## spinel Cr2MnS4 (Fd-3m, cubic)
r²SCAN results
spin moment per Mn atom: 4.15 μ_B
observed: ordered moment 4.7 μB (powder, for Mn, 4.2 K, neutron diffraction)

## Heusler Mn2VGa (Fm-3m)
B3LYP results
spin moment per Mn atom: 3.83 μ_B
spin moment per V atom: 2.38 μ_B
observed: ordered moment 1.28 μB (for Mn, with roughly 8% anti-site disorder, at 6 K, by neutron diffraction), ordered moment 0.7 μB (for V, with roughly 8% anti-site disorder, at 6 K, by neutron diffraction)

## alpha-MnMoO4
BEEF-vdW results
spin moment per Mn atom: 4.10 μ_B

## MnO3Si clinopyroxene
B3LYP results
spin moment per Mn atom: 4.21 μ_B

## MnI2 (P-3m1)
PBE0 results
spin moment per Mn atom: 4.63 μ_B
observed: ordered moment 4.6 μB (hexagonal, for Mn, neutron diffraction)

## h-LuMnO3 (P6_3cm, hexagonal)
revPBE+D3 results
spin moment per Mn atom: 3.06 μ_B
observed: ordered moment 3.3 μB (for Mn, 10 K, neutron powder diffraction)

## D019 GeMn3
GGA-PBE results
spin moment per Mn atom: 1.88 μ_B
observed: ordered moment 2.2 μB (hexagonal, breathing kagome, for Mn, 10 K, polarized neutron diffraction)

## BaMn2Sb2 (I4/mmm)
BLYP results
spin moment per Mn atom: 3.76 μ_B
observed: ordered moment 3.83 μB (tetragonal ThCr2Si2-type, single crystal, for Mn, 6 K, single-crystal neutron diffraction)

## orthorhombic MnO3Tb
PBE+D3 results
remark: 4f moments left out
spin moment per Mn atom: 3.00 μ_B
observed: ordered moment 3.9 μB (single crystal, for Mn, 15 K, neutron diffraction)

## pyrite-type MnS2
HSEsol results
spin moment per Mn atom: 4.37 μ_B
observed: ordered moment 5 μB (pyrite, for Mn)

## L21 GaMnRu2
vdW-DF-cx results
spin moment per Mn atom: 2.53 μ_B

## thortveitite-type Mn2O7P2
r²SCAN+rVV10 results
spin moment per Mn atom: 4.20 μ_B

## beta-MnS (F-43m)
MS2 results
spin moment per Mn atom: 4.07 μ_B
observed: ordered moment 5 μB (β, for Mn, 4.7 K)

## As2BaMn2 (I4/mmm, tetragonal)
vdW-DF-cx results
spin moment per Mn atom: 3.23 μ_B
observed: ordered moment 3.88 μB (tetragonal ThCr2Si2-type, for Mn, 10 K, neutron powder diffraction)

## Ge2MnNa2Se6 (I4/mcm, tetragonal)
r²SCAN results
spin moment per Mn atom: 4.32 μ_B

## tetragonal BMn2
revTPSS results
spin moment per Mn atom: 1.55 μ_B
spin moment per B atom: 0.00 μ_B

## Br2Mn (P-3m1, trigonal)
rVV10 results
spin moment per Mn atom: 4.37 μ_B
observed: ordered moment 5 μB (CdI2 type, for Mn)

## orthopyroxene GeMnO3
HSEsol results
spin moment per Mn atom: 4.18 μ_B
observed: ordered moment 4.37 μB (orthorhombic, for Mn, 1.1 K, Mn I site)

## pyrite-type MnSe2
r²SCAN0 results
spin moment per Mn atom: 4.55 μ_B
observed: ordered moment 5 μB (pyrite, for Mn)

## hexagonal HoMnO3 (P6_3cm, hexagonal)
rVV10 results
remark: 4f moments left out
spin moment per Mn atom: 3.03 μ_B
observed: ordered moment 3.5 μB (hexagonal YMnO3 type, for Mn, neutron diffraction)

## 2-MnP4
SCAN results
spin moment per Mn atom: 0.00 μ_B

## Mn5O12Si3 (Ia-3d, cubic)
rVV10 results
spin moment per Mn atom: 4.29 μ_B

## cubic perovskite F3KMn
RPBE results
spin moment per Mn atom: 4.21 μ_B
observed: ordered moment 5 μB (perovskite, for Mn)

## Al2MnO4 spinel
optB88-vdW results
spin moment per Mn atom: 3.86 μ_B
observed: ordered moment 3.58 μB (spinel, for Mn, 4.2 K, tetrahedral site, inversion 0.042, not corrected for inversion, neutron diffraction)

## L12-ordered IrMn3
r²SCAN results
spin moment per Mn atom: 3.75 μ_B
observed: ordered moment 2.6 μB (L12 (AuCu3 type), for Mn)

## alpha-Mn3O4
vdW-DF3-opt2 results
spin moment per Mn atom: 3.67 μ_B
observed: ordered moment 4.65 μB (for Mn, the largest, on the Mn²⁺ site, at 4.2 K, by neutron diffraction)

## helvite (Be3Mn4O12SSi3)
revPBE+D3 results
remark: D3 may have made this false
spin moment per Mn atom: 3.92 μ_B

## L10 MnPt
r²SCAN+D4 results
spin moment per Mn atom: 4.02 μ_B
observed: ordered moment 4.3 μB (for Mn, neutron diffraction)

## Mn3Si (Fm-3m, cubic)
revPBE+D3 results
spin moment per Mn atom: 2.03 μ_B
observed: ordered moment 2 μB (Heusler type, for Mn, Mn I site, approximate)

## B4Mn (P2_1/c, monoclinic)
optB86b-vdW results
spin moment per Mn atom: 0.00 μ_B

## Mn2Mo3O8 (P6_3mc, hexagonal)
HSEsol results
spin moment per Mn atom: 4.15 μ_B
spin moment per Mo atom: 0.00 μ_B
observed: ordered moment 4.2 μB (for Mn, with the two Mn sites' moments constrained to be equal, at 2 K, by neutron diffraction, on a powder)

## FeB-type BMn (Pnma, orthorhombic)
SCAN results
spin moment per Mn atom: 2.12 μ_B